Calculated properties

Ni<sub>6</sub>PtFe (P4/mmm) by EAM (force field) → bulk modulus 186 GPa
zinc-blende indium mononitride, ε_[110] = +3%, uniaxial by MS2 → volume 15.7 Å³/atom; vs experimental value: unstrained InN (P63mc): volume = 15.39 Å³/atom (diffraction)
In<sub>8</sub>Te<sub>2</sub>Se<sub>3</sub>S<sub>3</sub> (P3m1) by PBE+D3(BJ) → volume 29.1 Å³/atom
ordered Sn<sub>0.2</sub>Si<sub>0.8</sub>C (I-4m2), +1.5% equibiaxial strain in (100) by PET-OMAD-S (machine-learned potential) → energy relative to the unstrained cell 7.372 meV/atom, mean in-plane stress, positive in tension 6.800 GPa